DFT results

BiAs2InSe2Te4 [Pm], -3% biaxial strain in the (001) plane / HSE06 / calculated smallest direct gap: 0.388 eV
Rb2Li2ZrSe4 [C222], on the lattice of Rb2Li2ZrTe4 / PBEsol / calculated smallest direct gap: 2.506 eV
Sr3Ta2O8 [R-3m], +1% uniaxial strain along [1-100] / PBEsol / calculated smallest direct gap: 4.117 eV
In2Ga4TeS3Se2 [Cm], +3% shear strain between [010] and [001] / HSE06+D3 / calculated smallest direct gap: 1.974 eV / energy relative to the unstrained cell: 0.787 meV/atom / shear stress: 0.309 GPa
stannite Cu2CdSiTe4 [I-42m], (100)-plane biaxial strain: -4.5% / HSE06 / calculated smallest direct gap: 1.137 eV
La3TiO4Cl5 [Pnma], -3% biaxial strain in the (100) plane / HSE06 / calculated smallest direct gap: 5.197 eV / hole mass (harmonic mean over directions): 0.902 m_e / energy relative to the unstrained cell: 14.30 meV/atom / mean in-plane stress, positive in tension: -4.036 GPa
LuF3 [Pmmn] / HSE06 / calculated smallest direct gap: 8.713 eV
RbNaZnSe2 [C2/c] / HSE06 / calculated smallest direct gap: 2.816 eV
NaAuC2 [P4/mmm] / HSE06 / calculated smallest direct gap: 2.201 eV
Sn3Pb3Se5Te [P4mm] / HSE06 (remark: doubtful: the cells may differ in a second way, such as a distortion that only some of them made, so their differences needn't come from the stated change) / calculated smallest direct gap: 0.601 eV
C8H9BrN2O3 [P-1] / HSE06+D3 / calculated smallest direct gap: 4.414 eV
gamma-tellurium dioxide, -1% strain applied along the [001] axis / DSH+SOC / calculated smallest direct gap: 5.366 eV / median energy of the optical transitions: 8.822 eV; vs experiment: unstrained TeO2 (alpha-TeO2 (paratellurite), P41212): smallest direct gap = 3.79 eV (powder, diffuse reflectance spectroscopy)
CB4Cl6O [R3m], [11-20]–[0001] shear strain: +1.5% / HSE06+D3 / calculated smallest direct gap: 5.472 eV / energy relative to the unstrained cell: 0.038 meV/atom / shear stress: 0.035 GPa
In2Ga2STe3 [P3m1] / PBEsol+SOC / calculated smallest direct gap: 0.180 eV
ordered Cd0.8Zn0.2O [R3m] / HSE06 / calculated smallest direct gap: 1.076 eV / median energy of the optical transitions: 4.986 eV; vs experiment: Cd0.8Zn0.2O (alloy, Fm-3m): optical gap = 2.52 eV (film, Optical gap)
C20H16Br2 [P-1], (001)-plane biaxial strain: -1.5% / HISS / calculated smallest direct gap: 4.660 eV